{"formula": "moissanite-6H (SiC)", "case": "(0001) in-plane biaxial strain of +1.5%", "xc": "GGA-PBE", "strain along the (0001) plane normal [%]": -0.274}
{"formula": "K2MgPbO4", "sg": "F-43m", "xc": "MACE-MPA-0 (machine-learned potential)", "mean atomic volume [Å³ per atom]": 24.1}
{"formula": "TaWSi2C4", "sg": "P3m1", "xc": "PET-OMat-S (machine-learned potential)", "lowest zone-center optical phonon frequency (negative if imaginary) [cm-1]": 72.04}
{"formula": "In2Ga2SeTe3", "sg": "Fmm2", "xc": "PET-MAD-S 1.6 (machine-learned potential)", "lowest zone-center optical phonon frequency (negative if imaginary) [cm-1]": -33.63}
{"formula": "VW4C5", "sg": "P-6m2", "xc": "MACE-MPA-0 (machine-learned potential)", "elastic stiffness constant C44 [GPa]": 206.7}
{"formula": "Ta2O5", "sg": "I4/mmm", "xc": "vdW-DF2", "mean atomic volume [Å³ per atom]": 19.7, "experiment": "Ta2O5 (Pmmm): volume = 12.73 Å³/atom (diffraction)"}
{"formula": "Zn2SeTe", "sg": "P3m1", "xc": "MACE-MPA-0 (machine-learned potential)", "mean atomic volume [Å³ per atom]": 26.7}
{"formula": "SiTi", "sg": "Fm-3m", "xc": "GGA-PBE", "remark": "without LO-TO splitting", "maximum zone-center phonon frequency (no LO-TO splitting) [cm-1]": 395}
{"formula": "Ga2AlAsSb2", "sg": "Imm2", "xc": "DFT-LDA", "mean atomic volume [Å³ per atom]": 26.0}
{"formula": "CuInGeSe4", "sg": "I-4", "case": "+2% biaxial strain parallel to (001), zero out-of-plane strain", "xc": "AM05", "total energy per atom referenced to zero strain [meV/atom]": 4.052, "average in-plane stress (σ_xx + σ_yy)/2 (tensile > 0) [GPa]": 1.259}
{"formula": "Ni7Ru", "sg": "Im-3m", "xc": "GGA-PBE", "near-Fermi-level density of states (DOS, window half-width ≈ 0.2 eV) [states/eV per atom]": 1.660, "degree of spin polarisation around E_F [%]": -28.13, "maximum spin magnetic moment on a single atom [μ_B]": 0.856}
{"formula": "CSiO4", "sg": "F222", "xc": "r²SCAN", "electron effective mass m* [m_0]": 0.56}